Calculated properties

PBEsol gives Lu₂RhCuGe₄ in Amm2 (uniaxially strained by -3% along [010]) a mean density of states in a window of roughly ±0.2 eV centred on E_F of 0.301 states/eV per atom, a strain energy per atom of 3.764 meV atom⁻¹ and a σ_uniaxial (tensile > 0) of -2.364 GPa. PET-OMat-S (machine-learned potential) gives Tl2SnCl6 in Fm-3m (-1.5% biaxial strain in the (001) plane) an atomic volume of 29.7 Å³ per atom. In experiments on unstrained Tl2SnCl6 (Fm-3m), the volume is 27.53 Å³/atom (diffraction). HSE06 gives BaSr₂Co₃O₆ in C2 a formation enthalpy of -2.12 eV/atom. PBEsol+D3(BJ) gives Cu₂ZnGeS₂Te₂ in C2 (+2.4% equibiaxial strain in (001)) an atomic volume of 22.0 Å³ per atom. PBEsol predicts that FeRuPtAu₅ in Pmm2 has a bulk modulus B of 195 GPa. PBEsol gives Ni₂Mo₃O₈ in P6₃mc (-1% equibiaxial strain in (0001)) (remark: doubtful: this method may have relaxed the cell to another structure than the given one) a net magnetic moment μ of 0.30 μ_B/atom. HSE06 gives YTaN2O in Ima2 a calculated lowest direct bandgap of 2.276 eV. In the lab, YTaN2O (alloy, Pnma) shows a band gap of 2.1 eV (diffuse reflectance). r2SCAN predicts that La₄PdO₇ in C2/m (uniaxially strained by +0.5% along [001]) has an atomic volume of 15.5 Å³ per atom. As measured, unstrained La4PdO7 (C2/m) has a volume of 15.51 Å³/atom (diffraction). MEAM (force field) gives CoFe in C2/m an atomic volume of 11.5 Å³ per atom. Measurements on CoFe (Pm-3m) find a volume of 11.66 Å³/atom (diffraction). PBEsol gives Ba₂Lu₂O₅ in Ima2 (+0.75% equibiaxial strain in (100)) an atomic volume of 17.6 Å³ per atom. r2SCAN predicts that InBi in P4₂/mnm has a calculated E_gap of 0.00 eV. r2SCAN gives PdGe2 in Cmce an atomic volume of 17.4 Å³ per atom. TM predicts that FeCoMn in Pnma (uniaxially strained by +2% along [010]) has a mean density of states in a window of roughly ±0.4 eV centred on E_F of 1.292 states/eV per atom. HSE06 predicts that Sc3CoCd in P63/mmc has a mean density of states in a window of roughly ±0.2 eV centred on E_F of 0.723 states/eV per atom. TM predicts that ZrPtO4 in I41md has a formation enthalpy of -1.95 eV/atom. HSE06 gives NaBeAs in P6₃/mmc (+2% equibiaxial strain in (10-10)) a calculated lowest direct bandgap of 1.949 eV.